Calculated properties

r2SCAN meta-GGA predicts that Nb3GaSi (Cmmm) has a ΔE<sub>f</sub> of -0.61 eV atom⁻¹.
GGA-PBEsol gives TiNb4In (Cmmm) a ΔE<sub>f</sub> of -0.07 eV atom⁻¹.
r2SCAN meta-GGA gives Hf<sub>5</sub>TiN<sub>6</sub> (P-3m1, No. 164) a magnetization M of 0.00 μB per atom.
Measurements on Ca3ZnMnO6 (R-3c) find an ordered moment of 2.43 μB (for Mn, neutron powder diffraction). r2SCAN meta-GGA gives Ca3ZnMnO6 (R-3c) a largest atomic magnetic moment of 2.48 μB, a μ<sub>0M</sub> of 0.00 T and an energy gain of the FM state over the most stable alternative spin configuration of -9 meV per magnetic atom.
HSE06 with spin-orbit coupling where it matters, over all directions gives pyrochlore In<sub>2</sub>Ge<sub>2</sub>O<sub>7</sub> an average electron effective mass of 0.24 m₀.
HSE06 hybrid DFT predicts that FeB<sub>2</sub> (Pmmn, No. 59) has a computed band gap E<sub>g</sub> of 0.00 eV.
the study of a defect (r2SCAN, against HSE06's band edges) gives a Li<sub>Sn</sub> center in SnGe<sub>4</sub>Te<sub>4</sub>Se (R3m, No. 160) a defect formation energy at mid-gap under the most favorable growth conditions of -0.19 eV.
HSE06 hybrid DFT gives Pb<sub>2</sub>Pa<sub>2</sub>O<sub>7</sub> (P1, No. 1) a computed minimum direct band gap of 3.13 eV.
r2SCAN meta-GGA predicts that alpha-CdSO₄ has a magnetization M of 0.00 μB per atom.
RPBE predicts that a (010) slab of NiFeS<sub>4</sub> (P2<sub>1</sub>/c, No. 14) has a DFT (RPBE) adsorption energy for C* of 3.07 eV.
r2SCAN+U gives Y<sub>16</sub>BiMo<sub>15</sub>O<sub>48</sub> (P-1, No. 2) a ΔE<sub>f</sub> of -2.93 eV atom⁻¹.
r2SCAN+rVV10 predicts that W3TeO12 (P1) has a V/N of 12.2 Å³/atom.
the study of a defect (r2SCAN, along one configuration coordinate) predicts that a Pb<sub>Bi</sub> center in Bi<sub>2</sub>Ge<sub>3</sub>O<sub>9</sub> (P6<sub>3</sub>/m, No. 176) has a FWHM of the defect emission band at 300 K of 0.55 eV and a defect Huang-Rhys factor S of 13.0.
r2SCAN meta-GGA gives ScAuGe (P63mc) a bulk modulus K of 112 GPa.
r2SCAN meta-GGA predicts that Y<sub>8</sub>Ta<sub>8</sub>Pt<sub>48</sub>C (I4mm, No. 107) (without spin polarization) has a ΔE<sub>f</sub> of -0.85 eV atom⁻¹.
r2SCAN meta-GGA predicts that a (10-11) slab of Lu<sub>3</sub>Pt<sub>5</sub> (P-62m, No. 189) has a surface formation energy of 1.56 J/m2.
r2SCAN meta-GGA gives the (110) surface of Ba24Sr11CaO36 (Pmm2) an IP of 3.19 eV.
HSE06 hybrid DFT gives Sc<sub>2</sub>GeP (Cmcm, No. 63) a volumetric mass density of 4.24 g/cm^3 and an energy above the convex hull of competing phases of 8 meV/atom.
r2SCAN+U, scaled to measurement predicts that podlesnoite (BaCa<sub>2</sub>(CO<sub>3</sub>)<sub>2</sub>F<sub>2</sub>) has a Mn²⁺ luminescence energy from r2SCAN+U of 2.21 eV.
GGA-PBEsol gives Hf<sub>4</sub>AlC<sub>2</sub> (Cmcm, No. 63) a V/N of 15.6 Å³/atom.
r2SCAN meta-GGA predicts that the (112) surface of LaCo2GeC (Cmcm) has a workfunction of 3.47 eV.
r2SCAN+rVV10 gives MnV<sub>2</sub>O<sub>5</sub> (Cmcm, No. 63) a volumetric mass density of 4.40 g/cm^3, an energy above the convex hull of competing phases of 31 meV/atom and an E<sub>coh</sub> of 5.97 eV atom⁻¹.
r2SCAN meta-GGA gives Al₂BiSe₄ (No. 126) a volumetric mass density of 4.91 g/cm^3, an energy above the convex hull of competing phases of -48 meV/atom and an E<sub>coh</sub> of 3.67 eV atom⁻¹.
r2SCAN+rVV10, with faces that a learned potential relaxed and DFT didn't gives Gd<sub>3</sub>GaO<sub>6</sub> (Cmc2<sub>1</sub>, No. 36) an E<sub>f</sub> (5 nm NP, from slabs relaxed by MLIP, not DFT) of -3.258 eV atom⁻¹.
HSE06 hybrid DFT predicts that AuSc₃N (No. 221) has a computed band gap E<sub>g</sub> of 0.00 eV.
r2SCAN meta-GGA predicts that a (21-31) slab of BaPd<sub>3</sub>Ag<sub>2</sub> (P6/mmm, No. 191) has a surface formation energy of 1.10 J/m2.
r2SCAN meta-GGA gives the (110) surface of Ti6PtBi (Pm-3) a workfunction of 3.24 eV.
phonons at Γ and the response to a field (r2SCAN+rVV10) gives PtGeSe (Pca2<sub>1</sub>, No. 29) (temperature: 300, carriers: electrons, doping: 19) a low-frequency dielectric constant used as input to AMSET of 23.9 and an effective polar optical phonon energy of 26 meV.
r2SCAN meta-GGA gives the (001) surface of CaYPt4Si4 (P4mm) a surface formation energy of 1.38 J/m2.
r2SCAN meta-GGA gives a (221) slab of A15 Cr<sub>3</sub>Si a surface formation energy of 2.49 J/m2.
r2SCAN meta-GGA predicts that HfNbC (P4/nmm, No. 129) has a ΔE<sub>f</sub> of -0.62 eV atom⁻¹.
r2SCAN+rVV10 predicts that a (001) slab of Ag<sub>2</sub>BeSnSe<sub>4</sub> (I-42m, No. 121) has an IP of 4.87 eV.